DFT results

CeIr2GaSi [P4/nmm]; PBE; volume: 17.8 Å³ per atom
orthorhombic Sr3Cr10O16 [Cmm2, No. 35]; r2SCAN+U (remark: the magnetic order is undecided); magnetic moment: 0.00 μB per atom
monoclinic NaNiO2 [C2/c, No. 15]; HSE06; largest atomic moment: 0.88 μB; magnetisation: 0.30 T; lead of parallel spins over the best other order: 0.0 meV per magnetic atom; vs experimental value: NaNiO2 (monoclinic Jahn-Teller distorted layered structure, C2/m): ordered moment = 1 μB (powder, for Ni, neutron diffraction)
monoclinic AgMnF3 [C2/m, No. 12]; r2SCAN+U; formation energy: -2.18 eV per atom
KCoCl3 [R-3c]; r2SCAN+U; magnetic moment: 0.00 μB per atom
LiMn3O6 [P2/m]; r2SCAN+U; density: 4.24 g/cm³
CdB2O4 [C2/c]; r2SCAN+rVV10; density: 4.52 g/cm³; energy above competing phases: 51 meV/atom; cohesive energy: 5.87 eV/atom
NiZnSb [P4/nmm], no spin; r2SCAN; density: 8.21 g/cm³; cohesive energy: 3.08 eV/atom; states at Fermi level: 0.35 per eV per atom
tetragonal SrSnN2 [I-42d, No. 122]; DD-RSH-CAM with spin-orbit coupling; computed excess of the least direct gap over the band gap by DD-RSH-CAM: 0.00 eV
hexagonal CsAu [P63/mmc, No. 194]; r2SCAN; volume: 47.8 Å³ per atom; vs experimental value: CsAu (Pm-3m): volume = 38.60 Å³/atom (293 K, diffraction)
orthorhombic TlAl3Te5 [Cmcm, No. 63]; r2SCAN+rVV10; computed band gap: 1.14 eV
monoclinic Er2Cl3 [C2/m, No. 12]; vdW-DF3-opt2 (remark: 4f levels left out); computed band gap: 0.66 eV
monoclinic CeU2O6 [C2/c, No. 15]; r2SCAN+U; largest atomic moment: 1.54 μB; magnetisation: 0.38 T; size of the spin polarisation at Fermi level: 100 %; lead of parallel spins over the best other order: 9 meV per magnetic atom
orthorhombic Li2TiO3 [Immm, No. 71]; DD-r2SCANH; excess of the least direct gap over the band gap by DD-r2SCANH: 0.26 eV
Sr2Ta2O7 [Cmc21]; r2SCAN; volume: 14.0 Å³ per atom; vs experimental value: volume = 13.84 Å³/atom (diffraction)
orthorhombic MnNi3Be2 [Cmmm, No. 65]; r2SCAN; formation energy: -0.29 eV per atom